InSbS3 in Cm, at 0.5 GPa | HSE | computed band-gap energy: 2.06 eV
orthorhombic Nb2CN in Cmmm, +0.75% [010]/[001] shear strain | GGA-PBEsol | N(E) within ~0.4 eV of EF: 0.397 states/eV per atom | elastic strain energy: 0.273 meV atom⁻¹ | shearing stress (τ): 1.051 GPa
rhombohedral Mn2Co4GaSi in R-3m | MACE-MPA-0 (machine-learned potential) (remark: without LO-TO splitting) | highest phonon wavenumber at q = 0 (without LO–TO splitting): 324 cm^-1
Sc3BAl2N6 in Amm2 | r²SCAN | electron effective mass: 0.78 m_e
MgPb2TeO6 in Fm-3m | SevenNet-l3i5 (machine-learned potential) | V/N: 13.2 A^3/atom [experimental value: volume = 12.79 Å³/atom (diffraction)]
GeBi3SbS7 in P3m1 | rev-vdW-DF2 | D_calc: 5.866 g/cm^3 | mean distance to the closest neighbouring atom: 2.749 Å | length of lattice vector a: 3.974 Å | unit-cell edge length c: 21.64 Å | mean radius of the first coordination shell around the sulfur site: 2.823 Å
tetragonal Cr5B3 in I4/mcm, ε = -3.6% along [001], all other strain components zero | GGA-PBEsol | computed band-gap energy: 0.00 eV [experimental value: unstrained Cr5B3 (I4/mcm): band gap = 0 eV (metallic, no gap)]
tetragonal InPO4 in I41/amd | GGA-PBEsol | Debye characteristic temperature from elastic data: 514.3 K
trigonal NiBr2 in P-3m1 | rev-vdW-DF2 | V/N: 23.2 A^3/atom [experimental value: NiBr2 (R-3m): volume = 24.21 Å³/atom (diffraction)]
tetragonal ZrGeO4 in I-4m2, biaxially strained by +3% in the (110) plane | r²SCAN | V/N: 12.7 A^3/atom [experimental value: unstrained ZrGeO4 (I41/a): volume = 10.41 Å³/atom (diffraction)]
orthorhombic Ti4VCN4 in Immm | GGA-PBE | N(E) within ~0.2 eV of EF: 0.474 states/eV per atom
K2BaGeO4 in I-4 | AM05 | electron effective mass: 0.45 m_e
orthorhombic YSc2In2N5 in Imm2, biaxially strained by -2% in the (001) plane | LDA | V/N: 11.7 A^3/atom
tetragonal La2RuAlO6 in P4/mmm | GGA-PBE | V/N: 11.8 A^3/atom
trigonal Nb2SSe3 in P3m1 | LDA | N(E) within ~0.2 eV of EF: 0.914 states/eV per atom
rhombohedral TlGaSSe in R3m | GGA-PBE | G_Hill: 20.65 GPa | E_VRH: 53.95 GPa | c11: 74.65 GPa | c12: 40.25 GPa | c13: 27.93 GPa | c33: 76.44 GPa
trigonal K3CuCr2O8 in P-3m1 | GGA-PBE (remark: without LO-TO splitting) | highest phonon wavenumber at q = 0 (without LO–TO splitting): 948 cm^-1
trigonal Ga2AlP3 in P3m1, -2.4% uniaxial deformation along [1-100] | GFN1-xTB (tight binding) | V/N: 21.9 A^3/atom
trigonal WReS3Se in P3m1 | MACE-MPA-0 (machine-learned potential) (remark: doubtful: it includes the strain energy of another functional's geometry) | formation enthalpy: -0.49 eV/atom
monoclinic SnSiO4 in P21 | GGA-PBEsol | electron effective mass: 0.59 m_e
hexagonal MnCoGe in P63/mmc | GGA-PBEsol | N(E) within ~0.2 eV of EF: 0.795 states/eV per atom | spin polarisation in the vicinity of the Fermi level: -11.33 % | maximum spin magnetic moment on a single atom: 2.494 μB [experimental value: ordered moment = 2.4 μB (hexagonal Ni2In-type, for Mn, NMR)]
MgCdZnO3 in P3m1, -2% biaxial strain in the (0001) plane | GGA-PBEsol | computed Eg (direct): 1.045 eV
rhombohedral NbZrCN in R3m | GGA-PBEsol | N(E) within ~0.2 eV of EF: 0.337 states/eV per atom | average vF: 6.548 10⁵ m/s
monoclinic AuSbTe2O8 in P2 | HSE06@PBE | computed band-gap energy: 1.56 eV
rhombohedral HgZnSSe in R3m, -3.6% uniaxial deformation along [0001] | HSE | computed Eg (direct): 0.959 eV
ZrTi3O8 in Cm | r2SCAN+D3(BJ)-ATM (remark: doubtful) | electron effective mass: 2.20 m_e
rutile GeO2 in P42/mnm | rigid-ion Morse (force field) (remark: without LO-TO splitting) | highest phonon wavenumber at q = 0 (without LO–TO splitting): 975 cm^-1 [experimental value: highest zone-centre phonon = 870 cm⁻¹ (rutile, single crystal, B2g, Raman)]
Pb2InNbO6 in Amm2, -2% biaxial strain in the (100) plane | GGA-PBE | electron effective mass: 0.87 m_e
GaAl3O6 in R-3, R-3 order with 12% unlike pairs | LDA | computed band-gap energy: 4.76 eV [experimental value: GaAl3O6 (alloy, R-3c): band gap = 7.88 eV (film, XPS energy-loss onset)]
Ti2PtPdSi4 in Pm, at 10 GPa | revTPSS | N(E) within ~0.2 eV of EF: 0.387 states/eV per atom
rhombohedral CoPtNi2 in R3m | GGA-PBEsol | magnetic moment: 0.83 μB/atom
tetragonal PNbS4 in I-4, biaxially strained by +2% in the (001) plane | GGA-PBEsol | elastic strain energy: 0.565 meV atom⁻¹ | mean biaxial stress (tension positive): 0.179 GPa